First-principles data

Q: What does N12 give for TiVNi₂Si₃Ge [No. 12] (remark: doubtful: it includes the strain energy of another functional's geometry)?
A: The formation energy is -0.59 eV/atom.

Task: estimate the SOGGA result for KHoS2 [R-3m] (remark: not the ground state; doubtful: it includes the strain energy of another functional's geometry).
Answer: formation energy -1.80 eV/atom

Q: What does PBEsol+D3(BJ) give for Cd₂Si₂P₃As [No. 5] (remark: doubtful: it includes the strain energy of another functional's geometry)?
A: The formation energy is -0.11 eV/atom.

Task: estimate the r2SCAN+D3(BJ) result for Nb3Te5Se [Cm].
Answer: formation energy -0.59 eV/atom

Task: estimate the r2SCAN+SOC result for intermetallic AgInSn₂ [No. 123].
Answer: formation energy 0.13 eV/atom

Task: estimate the HSE06 result for intermetallic Mg₂Sc₂Ag₃Zn [No. 115].
Answer: formation energy -0.28 eV/atom

Q: What does r2SCAN+SOC give for the cesium lead zinc sulfide Cs₂PbZn₂S₄ [No. 12] (remark: doubtful: it includes the strain energy of another functional's geometry)?
A: The formation energy is -1.06 eV/atom.

Q: What does PBEsol give for intermetallic Mg₂Hf₂Pt₃ [No. 166]?
A: The formation energy is -0.87 eV/atom.

Task: estimate the revTPSS result for InAlS₂Se [No. 36] (remark: doubtful: it includes the strain energy of another functional's geometry).
Answer: formation energy -0.79 eV/atom

Task: estimate the LDA result for intermetallic Ta₂Rh₂In [No. 139] (remark: doubtful: it includes the strain energy of another functional's geometry).
Answer: formation energy -0.40 eV/atom

Q: What does r2SCAN+SOC give for intermetallic Ag₃Au₅Sn [No. 44]?
A: The formation energy is -0.04 eV/atom.

Q: What does PET-OMAD-S (machine-learned potential) give for the silver niobium selenide AgNbSe₃ [No. 63]?
A: The formation energy is -0.55 eV/atom.

Task: estimate the SG4 result for the zirconium titanium ruthenium nitride Zr₂Ti₃RuN₆ [No. 12] (remark: doubtful: it includes the strain energy of another functional's geometry).
Answer: formation energy -1.40 eV/atom

Q: What does HSE06 give for Fe4CoAl [P4/mmm] (remark: doubtful: it includes the strain energy of another functional's geometry)?
A: The formation energy is -0.17 eV/atom.

Task: estimate the MACE-MPA-0 (machine-learned potential) result for double perovskite Ba2ScTaO6 [Fm-3m].
Answer: formation energy -3.34 eV/atom

Task: estimate the r2SCAN result for Rb₃RhCl₂F₄ [No. 12].
Answer: formation energy -2.29 eV/atom

Q: What does MACE-MPA-0 (machine-learned potential) give for CaSnZnCdO4 [Pm]?
A: The formation energy is -1.73 eV/atom.

Q: What does vdW-DF-cx give for intermetallic Ta₂W₃ [No. 166] (remark: doubtful: it includes the strain energy of another functional's geometry)?
A: The formation energy is -0.12 eV/atom.

Task: estimate the PET-MAD-S 1.6 (machine-learned potential) result for Nb3PS6 [P21/m].
Answer: formation energy -0.88 eV/atom

Q: What does PBEsol give for intermetallic BaMg₂Au [No. 63]?
A: The formation energy is -0.46 eV/atom.

Task: estimate the LDA result for Zr₂Ir₂NiCuAl₂ [No. 115] (remark: doubtful: it includes the strain energy of another functional's geometry).
Answer: formation energy -0.68 eV/atom

Q: What does PBEsol give for NdTeCl [P4/nmm]?
A: The formation energy is -1.87 eV/atom.

Experiment gives Si3N4 (P31c) a formation enthalpy of -828.7 kJ/mol (powder, 298.15 K, fluorine combustion calorimetry).
Q: What does TM give for alpha-Si₃N₄ (remark: doubtful: it includes the strain energy of another functional's geometry)?
A: The formation energy is -1.21 eV/atom.

Task: estimate the PBEsol result for intermetallic Ta₂Ti₃NbMo₁₀ [No. 38].
Answer: formation energy -0.12 eV/atom